Calculated properties

At the r2SCAN+U level, Cs2RbCeI6 (I4/m) (remark: the magnetic order is undecided) shows a largest local moment of 1.03 μB, a saturation magnetic polarisation J_s of 0.02 T and a magnetic energy difference ΔE = E_other − E_FM (lowest-energy other order) of 0.0 meV per magnetic atom.

According to r²SCAN, Yb2Ni7 (R-3m) (remark: the magnetic order is undecided) has a largest local moment of 0.55 μB, a saturation magnetic polarisation J_s of 0.31 T, an absolute DOS spin polarization at E_F of 75 % and a magnetic energy difference ΔE = E_other − E_FM (lowest-energy other order) of 0.0 meV per magnetic atom.

Measurements on NaMnO2 (C2/m) find an ordered moment of 2.92 μB (for Mn, neutron powder diffraction). At the r2SCAN+U level, NaMnO2 (I41/amd) shows a largest local moment of 3.35 μB, a saturation magnetic polarisation J_s of 0.00 T and a magnetic energy difference ΔE = E_other − E_FM (lowest-energy other order) of -45 meV per magnetic atom.

According to r²SCAN, VCo2Cu (Fm-3m) has a largest local moment of 1.54 μB, a saturation magnetic polarisation J_s of 0.00 T and an absolute DOS spin polarization at E_F of 0.0 %.

At the r2SCAN+rVV10 level, PdCl2 (P-3) shows a largest local moment of 1.19 μB, a saturation magnetic polarisation J_s of 0.00 T and a magnetic energy difference ΔE = E_other − E_FM (lowest-energy other order) of -9 meV per magnetic atom.

At the r2SCAN+rVV10 level, Li2Mg4NiMnO8 (I4/mmm) shows a largest local moment of 2.67 μB, a saturation magnetic polarisation J_s of 0.42 T and a magnetic energy difference ΔE = E_other − E_FM (lowest-energy other order) of 37 meV per magnetic atom.

At the r2SCAN+U level, Na2FeTeO6 (C2) shows a largest local moment of 3.44 μB and a saturation magnetic polarisation J_s of 0.29 T.

According to r²SCAN, CeIrGe2 (Cmcm) has a largest local moment of 0.92 μB and an absolute DOS spin polarization at E_F of 0.0 %.